1. Ta2Mn2Ir3Rh [Fmmm]: HSE12 density of electronic states g(E) within roughly 0.2 eV on either side of the Fermi level 0.249 states/eV per atom, spin polarization around the Fermi energy -65.32 %, maximum atom-resolved spin moment 4.218 Bohr magnetons
2. MgSb2 [Immm]: HSEsol+SOC density of electronic states g(E) within roughly 0.2 eV on either side of the Fermi level 0.282 states/eV per atom
3. TaNbCS2 [C2/m]: HISS density of electronic states g(E) within roughly 0.2 eV on either side of the Fermi level 0.226 states/eV per atom
4. PtAu5 [Cmmm]: AM05 density of electronic states g(E) within roughly 0.2 eV on either side of the Fermi level 0.327 states/eV per atom
5. MoAs [P-6m2], -3% uniaxial strain along [0001], other dimensions held: optB86b-vdW density of electronic states g(E) within roughly 0.2 eV on either side of the Fermi level 0.485 states/eV per atom, mean carrier speed at the Fermi energy 5.146 10⁵ m/s, Drude plasma energy ħω_p averaged over directions 4.928 eV, free-carrier plasma energy in the ab plane 4.716 eV, unscreened plasma frequency along c 5.327 eV, ρ0λ averaged over transport directions 12.03 10⁻¹⁶ Ω m²
6. TiNiCuZn [F-43m]: HSE06 density of electronic states g(E) within roughly 0.2 eV on either side of the Fermi level 0.633 states/eV per atom, mean carrier speed at the Fermi energy 3.763 10⁵ m/s
7. TaCo4Al5 [P4/mmm]: r2SCAN+rVV10 density of electronic states g(E) within roughly 0.2 eV on either side of the Fermi level 0.401 states/eV per atom
8. Ag, +1.5% biaxial strain in the (110) plane: LDA density of electronic states g(E) within roughly 0.2 eV on either side of the Fermi level 0.258 states/eV per atom, mean carrier speed at the Fermi energy 14.30 10⁵ m/s, Drude plasma energy ħω_p averaged over directions 9.307 eV, ρ0λ averaged over transport directions 8.235 10⁻¹⁶ Ω m², strain energy 4.305 meV atom⁻¹, mean biaxial stress (tension positive) 2.981 GPa; vs expt.: unstrained Ag (Fm-3m): plasma energy = 9.01 eV (Drude fit by eye to infrared optical constants)
9. Ti4ZnInP2 [P-6m2]: HSE06 density of electronic states g(E) within roughly 0.2 eV on either side of the Fermi level 0.401 states/eV per atom, G_VRH 63.35 GPa, Hill Young's modulus EH 159.4 GPa, C11 181.6 GPa, C12 73.15 GPa, C13 75.70 GPa
10. RhPd [P4/mmm]: r2SCAN+SOC density of electronic states g(E) within roughly 0.2 eV on either side of the Fermi level 1.623 states/eV per atom
11. ZrGeS3Te [P3m1], on the lattice of ZrSnS3Te: HSE06 density of electronic states g(E) within roughly 0.2 eV on either side of the Fermi level 0.135 states/eV per atom
12. Ti2Sn [I4/mmm]: LDA density of electronic states g(E) within roughly 0.2 eV on either side of the Fermi level 1.003 states/eV per atom, mean carrier speed at the Fermi energy 1.964 10⁵ m/s
13. Y2ZrO3 [I4/mmm]: BEEF-vdW (remark: doubtful) density of electronic states g(E) within roughly 0.2 eV on either side of the Fermi level 0.342 states/eV per atom
14. LuCu4In [F-43m]: AM05 density of electronic states g(E) within roughly 0.2 eV on either side of the Fermi level 0.116 states/eV per atom
15. TiCl3 [R-3], at 3 GPa: r2SCAN+D3(BJ) density of electronic states g(E) within roughly 0.2 eV on either side of the Fermi level 0.672 states/eV per atom, spin polarization around the Fermi energy 100 %, maximum atom-resolved spin moment 0.826 Bohr magnetons
16. SrPd3Au2 [P6/mmm]: PBEsol density of electronic states g(E) within roughly 0.2 eV on either side of the Fermi level 0.585 states/eV per atom, G_VRH 50.58 GPa, Hill Young's modulus EH 133.4 GPa, C11 173.7 GPa, C12 83.48 GPa, C13 88.90 GPa
17. Ta2Nb2CN [P3m1], -1% biaxial strain in the (11-20) plane: HSE12s+SOC density of electronic states g(E) within roughly 0.2 eV on either side of the Fermi level 0.311 states/eV per atom, strain energy 4.951 meV atom⁻¹, mean biaxial stress (tension positive) -5.956 GPa
18. Nb2Mo3 [C2/m]: rSCAN density of electronic states g(E) within roughly 0.2 eV on either side of the Fermi level 0.547 states/eV per atom
19. HfTaTiSi6 [P2]: r2SCAN density of electronic states g(E) within roughly 0.2 eV on either side of the Fermi level 0.261 states/eV per atom
20. ZrVInC [P-3m1]: LDA density of electronic states g(E) within roughly 0.2 eV on either side of the Fermi level 0.593 states/eV per atom
21. AgYAl [P6_3/mmc]: LAK density of electronic states g(E) within roughly 0.2 eV on either side of the Fermi level 0.497 states/eV per atom
22. Ta2Mo3 [R-3m], on the lattice of V2Mo3: r2SCAN density of electronic states g(E) within roughly 0.2 eV on either side of the Fermi level 0.443 states/eV per atom
23. TaSb2 [Immm]: HSE06 density of electronic states g(E) within roughly 0.2 eV on either side of the Fermi level 0.640 states/eV per atom
24. Zr2CdN [Cmcm]: rev-vdW-DF2 density of electronic states g(E) within roughly 0.2 eV on either side of the Fermi level 0.534 states/eV per atom